| Formula | Space group | Case | Functional | Remark | Result | measured |
|---|---|---|---|---|---|---|
| Sn2FeNbO6 | P4/mmm | at 6 GPa | GGA-PBEsol | - | average volume per atom 12 Å³ per atom | - |
| Ti2Pt2GeSi | P-4m2, no. 115 | - | PW91 | doubtful | effective mass of electrons 0.57 m_0 | - |
| sulphur | P3_121, no. 152 | +2.25% (0001) biaxial strain, out-of-plane dimension fixed | HSE06@PBE | - | calculated min. direct gap 3.232 eV | - |
| LuIn2GaO6 | R3 | - | GGA-PBE | - | bulk modulus B 153 GPa | - |
| Lu-Fe-In compound Lu12Fe3In2 | I4/mmm, no. 139 | - | GGA-PBE | - | max. atomic spin moment ms 0.000 μ_B | - |
| Li2HCl | R-3m | +3% uniaxial strain along [1-100] | GW (G0W0@PBEsol) | - | calculated electronic band gap 5.8 eV | - |
| SnSi2O6 | C2, no. 5 | - | LDA | - | average volume per atom 13 Å³ per atom | - |
| Co3Pt2Si10 | I4/mmm | - | GGA-PBEsol | - | ΔHf -0.6 eV atom⁻¹ | - |
| InAl2P2Sb | P3m1, no. 156 | at the lattice parameters of InAl2P2As | GGA-PBE | - | min. optical phonon freq. at Γ (imag. as negative) 38.68 1/cm | - |
| lithium niobite (LiNbO2) | - | biaxial ε∥ = -1%, (0001) plane | GGA-PBE | - | min. optical phonon freq. at Γ (imag. as negative) 67.25 1/cm; average high-frequency dielectric constant 8.500 | - |
| Sn2PtS4Se2 | - | freestanding sheet, biaxially strained in plane by -0.8% | PET-MAD-S 1.6 (machine-learned potential) | without LO-TO splitting | highest Γ-point phonon frequency 320 1/cm | - |
| Mo2SeTe3 | - | freestanding sheet | optB86b-vdW | - | calculated electronic band gap 0.0 eV | - |
| 3R-molybdenum disulphide | - | - | LDA | - | c33 58.80 GPa; c44 25.34 GPa; Voigt-Reuss-Hill Poisson ratio ν_VRH 0.210 | C33 = 48.32 GPa (3-layer polytype, Raman interlayer breathing modes), C44 = 16.9 GPa (3-layer polytype, Raman interlayer shear modes) |
| TaSnPt2Te8 | P2/m | - | AM05 | - | ΔHf -0.2 eV atom⁻¹ | - |
| CuLi2Sb | Fm-3m | - | PBE+D4 | - | calculated electronic band gap 0.0 eV | - |
| barium magnesium chloride (Ba2MgCl6) | P-3m1, no. 164 | - | PET-MAD-S 1.6 (machine-learned potential) | without LO-TO splitting | highest Γ-point phonon frequency 356 1/cm | - |
| HfSnSi2O8 | I-4m2, no. 119 | -1.5% uniaxial deformation along [001], cell otherwise fixed | MACE-MPA-0 (machine-learned potential) | - | strain energy 3.553 meV atom⁻¹; uniaxial stress σ (positive in tension) -7.024 GPa | - |
| copper zinc sulfide (CuZnS2) | P3m1, no. 156 | biaxial ε∥ = +3%, (0001) plane | GGA-PBEsol | - | unit cell dimension a 3.778 Å; c-axis length 6.045 Å; crystallographic density Dx 4.290 g/cm3; average nearest-neighbor distance ⟨dNN⟩ 2.288 Å; shortest Zn–X distance (X in the first shell) 2.320 Å; distance from Zn to its farthest first-shell neighbor 2.323 Å | - |
| lutetium lanthanum iridium boride (LuLaIr6B4) | P6/mmm, no. 191 | -3% [0001] uniaxial strain | GGA-PBE | - | DOS near EF (about ±0.4 eV) 0.396 states/eV per atom; uniaxial stress σ (positive in tension) -4.325 GPa | - |
| hexagonal BaTiS3 | P63/mmc | - | SevenNet-0+D3(BJ) (machine-learned potential) | - | average volume per atom 22 Å³ per atom | volume = 22.92 Å³/atom (diffraction) |
| cadmium tin fluoride (CdSnF6) | R-3, no. 148 | biaxial ε∥ = +3%, (0001) plane | PBE0 | - | calculated min. direct gap 6.675 eV | - |
| Mo4SSe7 | Pm, no. 6 | biaxial ε∥ = +1.5%, (001) plane | rev-vdW-DF2 | - | harmonic mean of the directional hole effective masses 0.874 m_0; strain energy 5.761 meV atom⁻¹; direction-averaged in-plane stress σip (positive for tension) 3.112 GPa | - |
| manganese germanide (Mn3Ge) | Pm-3n, no. 223 | - | GGA-PBEsol | - | magnetization M 0.6 μB per atom | Mn3Ge (D0_22, I4/mmm): saturation moment per atom = 0.23 μB (298 K, composition Mn3.4Ge) |
| K3Li3PAs | R3m | - | GGA-PBEsol | - | unit cell dimension a 5.856 Å; c-axis length 21.69 Å; crystallographic density Dx 1.887 g/cm3; average nearest-neighbor distance ⟨dNN⟩ 2.772 Å; shortest K–X distance (X in the first shell) 3.224 Å; distance from K to its farthest first-shell neighbor 4.019 Å | - |